At the DD-r²SCANH level, Al3InAs2Sb2 (R3m, No. 160) shows a computed electronic band gap of 1.27 eV.

According to r2SCAN, w-aluminum nitride (-0.5% strain applied along the [0001] axis) has a computed electronic band gap of 4.87 eV. In experiments on unstrained AlN (adamantine, P63mc), the band gap is 6.2 eV (300 K).

At the HSE06 level, Ni2In3 (P-3m1) (+1.6% uniaxial strain along [11-20]) shows a computed electronic band gap of 0.00 eV.

According to DD-PBE0, Rb2AsF5 (I4mm, No. 107) (using the Cs2AsF5 cell parameters) has a computed electronic band gap of 9.25 eV.

According to PBEsol, silicon dioxide (Cc, No. 9) has a computed electronic band gap of 5.62 eV. In the lab, SiO2 (phase not stated) shows a band gap of 9.0 eV (300 K).

At the LDA level, NiAlP (P63/mmc, No. 194) (using the MgNiP cell parameters) shows a computed electronic band gap of 0.00 eV.

According to HSE06, L12 AgPt3 (Pm-3m, No. 221) (+1% strain applied along the [110] axis) has a computed electronic band gap of 0.00 eV.

According to HSE06, Zr2N2O (I4/mmm, No. 139) has a computed electronic band gap of 2.71 eV.

At the HSE06 level, Zn4S3Se (Cm, No. 8) shows a computed electronic band gap of 3.03 eV.

According to HISS, CuPd2In (Fm-3m) (on the lattice of HfPd2In) has a computed electronic band gap of 0.00 eV.

According to HSE06, WMo2H3 (Cmcm, No. 63) has a computed electronic band gap of 0.00 eV.

According to HSE06, Al3CuNiIr (P4mm, No. 99) has a computed electronic band gap of 0.00 eV.

According to PBEsol, CuBaAs2 (Cmcm, No. 63) (biaxial ε∥ = -1%, (001) plane) has a computed electronic band gap of 0.00 eV.

According to r²SCAN-L, Al2GaBAs4 (P3m1, No. 156) has a computed electronic band gap of 0.23 eV.

According to HSE06+D3(BJ), BiSbAs2 (R3m, No. 160) (-0.5% strain applied along the [1-100] axis) has a computed electronic band gap of 0.00 eV.

According to HISS, TiZrGe (I4/mmm, No. 139) has a computed electronic band gap of 0.00 eV.

At the optB88-vdW level, W2VTi (P4/mmm, No. 123) shows a computed electronic band gap of 0.00 eV.

At the WC level, SnHfO4 (I41/amd, No. 141) shows a computed electronic band gap of 2.53 eV.

According to r²SCAN+rVV10, Zn4CuNi2 (I4/mmm, No. 139) has a computed electronic band gap of 0.00 eV.

At the HSE06 level, InYO2S (P4mm, No. 99) shows a computed electronic band gap of 3.28 eV.

At the r²SCAN+D3(BJ)-ATM level, Mg2CdZnSeS3 (Pm) shows a computed electronic band gap of 2.50 eV.

According to r2SCAN, MnHgCl2 (C2/m) (+0.8% biaxial strain in the (010) plane) has a computed electronic band gap of 1.61 eV.

According to HSE06, Sc3VO6 (R3) (remark: doubtful) has a computed electronic band gap of 3.00 eV.

At the HSE12s+SOC level, InZnPtBa (R3m, No. 160) (+0.75% strain applied along the [0001] axis) shows a computed electronic band gap of 0.00 eV.

At the r2SCAN level, Cu3TlO2 (P2, No. 3) shows a computed electronic band gap of 0.30 eV.

At the HSE12 level, CdZnBa3Sb4 (Cm, No. 8) shows a computed electronic band gap of 0.00 eV.

At the M06-SX level, TiCa2O4 (I4/mmm, No. 139) shows a computed electronic band gap of 4.05 eV.

According to HSE03, InNb3 (P63/mmc, No. 194) has a computed electronic band gap of 0.00 eV. As measured, InNb3 (Pm-3n) has a band gap of 0 eV (a metal, no gap).

At the evGW0@r²SCAN level, CaGeP2 (I-42d, No. 122) shows a computed electronic band gap of 1.82 eV.

At the HSE06 level, Cd3S2Se (Immm) shows a computed electronic band gap of 0.71 eV.

According to SCAN+rVV10, α-AuO2F6 (under 1 GPa pressure) has a computed electronic band gap of 0.71 eV.

According to TASK, Zn2Cd2SSe2Te (Cm) has a computed electronic band gap of 1.83 eV.